Simulation summary

We ran DFT (r2SCAN) on SbAlO3 [P4mm] and found that its theoretical E$_{gap}$ is 1.43 eV.
We ran PBE+D3(BJ) on ordered W$_{0.5}$Mo$_{0.5}$S$_{0.75}$Se$_{1.25}$ [P3m1, #156] ((0001) in-plane biaxial strain of -3%, no out-of-plane cell relaxation) and found that its theoretical E$_{gap}$ is 0.57 eV.
When unstrained PbCl2 (orthorhombic, Pnma) is measured, the band gap is 4.86 eV (5 K, from n=1 and n=2 excitons, assumed hydrogenic, exciton series). When cotunnite (lead chloride) ((001) biaxial strain, ε = +4.5%) is calculated with PBE0@PBE, the theoretical E$_{gap}$ is 5.36 eV.
We ran PBE0 on In$_2$AlP$_2$As [P3m1, #156] and found that its theoretical E$_{gap}$ is 2.07 eV.
Experimentally, unstrained ZnS (sphalerite, F-43m) has a band gap of 3.6 eV (at Γ). We ran r2SCAN+D3(BJ) on zinc-blende ZnS (+1% uniaxial deformation along [110], cell otherwise fixed) and found that its theoretical E$_{gap}$ is 2.75 eV.
We ran HSE06@PBE on ordered In$_{0.5}$Al$_{0.5}$P$_{0.5}$Sb$_{0.5}$ [Pmm2, #25] (+2.4% uniaxial deformation along [001], cell otherwise fixed) and found that its theoretical E$_{gap}$ is 0.73 eV.
We ran HSE06@PBE on ordered Ca$_{0.5}$Sr$_{0.5}$HfO$_3$ [P4/mmm, #123] and found that its theoretical E$_{gap}$ is 5.58 eV.
Experiment gives unstrained Ba2YTaO6 (Fm-3m) a band gap of 4.6 eV (powder, diffuse reflectance). When barium yttrium tantalate [P4/mmm, #123] (+1% uniaxial strain parallel to [110]) is calculated with HSE06@PBE, the theoretical E$_{gap}$ is 4.31 eV.
When LiHfZr2 [Pmm2] is calculated with PW91, the theoretical E$_{gap}$ is 0.00 eV.
When HfTi2O6 [C2] is calculated with DFT-PBE, the theoretical E$_{gap}$ is 3.72 eV.
We ran PBE0@PBE on sodium tetrafluoroaurate [I4/mcm, #140] ((110) biaxial strain, ε = +2%) and found that its theoretical E$_{gap}$ is 4.88 eV.
We ran PBE0@PBE on a 2D sheet of lead(II) oxide (uniaxial Δa/a$_0$ = +1%, with a the shortest lattice vector) and found that its theoretical E$_{gap}$ is 4.47 eV.
We ran HSE06@PBE on the magnesium zinc oxide Mg$_2$ZnO$_3$ [P3m1, #156] ((0001) biaxial strain, ε = -0.8%) and found that its theoretical E$_{gap}$ is 3.84 eV.
In experiments on SiC (P63mc), the band gap is 3.0 eV (6H, 300 K). When 6H-SiC [P63mc] (started as P63mc (form 2)) is calculated with hybrid DFT (HSE06), the theoretical E$_{gap}$ is 2.93 eV.
When Al2PAs [P3m1] is calculated with DFT (LDA), the theoretical E$_{gap}$ is 1.20 eV.
When the titanium ruthenium oxide TiRuO$_4$ [P$\bar{4}$2$_1$m, #113] ((100) biaxial strain, ε = -1%) is calculated with DFT (LDA), the theoretical E$_{gap}$ is 0.00 eV.